SrZrN2 (space group R-3m) by DFT-PBEsol => calculated band gap 0.16 eV
Ba3RuTi2O9 (barium ruthenium titanium oxide) (space group P4/mmm, No. 123) by DFT-PBE => E_f -2.68 eV atom⁻¹
niobium arsenide (space group I4_1md, No. 109), lattice fixed to that of NbP by PET-OMAD-S (machine-learned potential) => compression modulus 251 GPa; vs measured: NbAs (tetragonal, I41md): bulk modulus = 180 GPa (high-pressure XRD)
Pt2ZnAg intermetallic (space group P4/mmm, No. 123), under biaxial strain of -3% in the (001) plane by DFT-PBE (remark: without LO-TO splitting) => highest-frequency Γ mode without LO–TO splitting 212 cm⁻¹
TiCo2Hg intermetallic (space group Fm-3m, No. 225), lattice fixed to that of TiCo2Sn by DFT-PBE => average nearest-neighbor distance 2.637 Å, average Hg-site bond length (8 nearest neighbors) 2.637 Å
B4N3P (space group Amm2) by vdW-DF-cx => hole effective mass (harmonic mean over directions) 0.498 m0
Zr2HfGeO8 (space group Cm, No. 8), lattice fixed to that of HfTi2GeO8 by DFT-PBE => calculated band gap 4.09 eV
BaMnSb2 (barium manganese antimonide) (space group I4/mmm, No. 139) by MACE-MPA-0 (machine-learned potential) => atomic volume 30.8 A^3/atom; vs measured: volume = 31.22 Å³/atom (diffraction)
AlScBN3 (space group P3m1, No. 156), lattice fixed to that of GaAlBN3 by DFT-r2SCAN (remark: without LO-TO splitting) => highest-frequency Γ mode without LO–TO splitting 1150 cm⁻¹
IrCoNi2Si4 (iridium cobalt nickel silicide) (space group Pm, No. 6), under biaxial strain of +1.2% in the (001) plane by GFN1-xTB (tight binding) (remark: doubtful: it relaxed to a cell whose proportions differ from the given one's by over 8%) => E(ε) − E(0) 2.476 meV atom⁻¹, direction-averaged in-plane stress σip (positive for tension) 2.173 GPa
CuNi4GaSe8 (space group F-43m), +0.75% biaxial strain in the (110) plane by DFT-r2SCAN => D(E) averaged from about 0.4 eV below to about 0.4 eV above EF 0.576 states/eV per atom
Al3Ga2BAs6 (space group P3m1, No. 156) by DFT-PBE => mass per unit volume 4.269 g/cc, average nearest-neighbor distance 2.383 Å, a 3.946 Å, c 19.64 Å, mean first-shell distance at the As site 2.428 Å